compound; symmetry; case; theory; ionization energy [eV]; experiment
AsPS3; P21/c, #14; sheet, 2 ML; r²SCAN+D4; 5.9; -
zinc-blende gallium(III) phosphide; F-43m, #216; (110)-oriented surface, thickness t = 3.9 Å; HSE06@PBE; 6.1; ionisation energy 6.01 eV ((110) face)
sodium tetrathioantimonate; I-43m, #217; (001)-oriented surface, thickness t = 10.7 Å; DFT (PBEsol); 6.2; -
calcium metavanadate; C2/m, #12; (110)-oriented surface, thickness t = 6.8 Å; DFT (PBE); 7.5; -